Q: What does r2SCAN+rVV10 give for Ba2CuTeO6 (I4/mmm)?
A: The near-Fermi-level density of states (DOS, window half-width ≈ 0.2 eV) is 0.062 states/eV per atom, the electron spin polarization in an energy window around EF is -99.99 % and the highest spin moment of any atom is 0.681 μ_B.

Q: What does GGA-PBE give for trigonal Al2Co (P-3m1)?
A: The mean atomic volume is 14 Å^3/atom.

Task: estimate the LDA result for tetragonal AgNaO (I4/mmm).
Answer: mean atomic volume 16 Å^3/atom
Experimentally, it has a volume of 17.43 Å³/atom (diffraction).

Task: estimate the WC result for TbTe2 (P4/nmm).
Answer: computed E_gap 0.0 eV

Task: estimate the HSE06@PBE result for SiGe (Cm) (+0.8% uniaxial strain along [010]).
Answer: computed minimum direct energy gap 1.404 eV

Q: What does r²SCAN give for Lu2Zn17 (R-3m) (+1.6% biaxial strain in the (0001) plane)?
A: The mean atomic volume is 16 Å^3/atom.
Measurements on unstrained Lu2Zn17 (R-3m) find a volume of 15.85 Å³/atom (diffraction).

Task: estimate the LDA result for TiF (Fm-3m) (at 10 GPa).
Answer: mean atomic volume 10 Å^3/atom

Q: What does vdW-DF2 give for In2GaAs3 (Imm2)?
A: The mean atomic volume is 30 Å^3/atom.

Q: What does PET-OMat-S (machine-learned potential) give for tetragonal ZnPbS2 (P-4m2) (remark: doubtful: the cell is unstable against strain in DFT)?
A: The elastic modulus C11 is 61.37 GPa, the elastic modulus C12 is 28.29 GPa, the elastic modulus C13 is 43.78 GPa, the elastic modulus C33 is 75.44 GPa and the elastic modulus C44 is -21.62 GPa.

Task: estimate the GGA-PBEsol result for BaSrRu2O6 (Amm2) (+3% shear strain between [001] and [010]).
Answer: near-Fermi-level density of states (DOS, window half-width ≈ 0.2 eV) 0.599 states/eV per atom, strain energy 2.711 meV per atom and shearing stress 2.289 GPa

Task: estimate the GGA-PBE result for rhombohedral Cu2Ni2Co (R3m) (+1% biaxial strain in the (0001) plane, other dimensions held).
Answer: magnetization M 0.5 Bohr magnetons per atom

Task: estimate the PET-OMat-S (machine-learned potential) result for cubic Cu2Ru (Fm-3m).
Answer: elastic modulus C11 112.9 GPa, elastic modulus C12 126.0 GPa and elastic modulus C44 -12.70 GPa